Simulation summary

According to DFT-PBEsol, monoclinic K3Nb2AsSe11 (Cc, #9) has a lattice constant a of 14.830 Å, a lattice constant b of 12.930 Å, a lattice constant c of 9.762 Å and a cell angle β of 99.45 degrees.
According to PBE+U, tetragonal Pb2MnO4 (P-42_1c, #114) has a lattice constant a of 13.107 Å and a lattice constant c of 5.232 Å. Experiment gives it a = 12.773, c = 5.142 Å (diffraction).
According to r2SCAN+D4, NiCO3 (R-3c) has a lattice constant a of 4.584 Å and a lattice constant c of 14.565 Å. Experimentally, it has a = 4.598, c = 14.723 Å (calcite type, 299 K, X-ray diffraction).
At the r2SCAN+D3 level, tetragonal γ-LiAlO2 shows a lattice constant a of 5.134 Å and a lattice constant c of 6.219 Å. In experiments on LiAlO2 (P41212), a = 5.169, c = 6.268 Å (γ).
At the RPBE level, trigonal Rb2ZrF6 (P-3m1, #164) shows a lattice constant a of 6.451 Å and a lattice constant c of 5.200 Å. When it is measured, a = 6.16, c = 4.82 Å (diffraction).
According to vdW-DF2, cubic Tl3TaS4 (I-43m, #217) has a lattice constant a of 8.029 Å. In experiments on it, a = 7.67 Å (diffraction).
According to RPBE, tetragonal La3Si2 (P4/mbm, #127) has a lattice constant a of 7.997 Å and a lattice constant c of 4.492 Å. Experimentally, it has a = 7.87, c = 4.5 Å.
According to r2SCAN+U, crednerite CuMnO2 has a lattice constant a of 5.618 Å, a lattice constant b of 2.895 Å, a lattice constant c of 5.869 Å and a cell angle β of 103.96 degrees. In the lab, CuMnO2 (C2/m) shows a = 5.592, b = 2.883, c = 5.892 Å (on the paper's own axes).